La3Re2O9 (P-1): theory against experiment

### Volume
| source | value | notes |
|---|---|---|
| experiment | 13.81 Å³/atom | diffraction |
| r2SCAN+rVV10 | 13.77 Å³/atom | calculated |
| r2SCAN | 13.92 Å³/atom | calculated |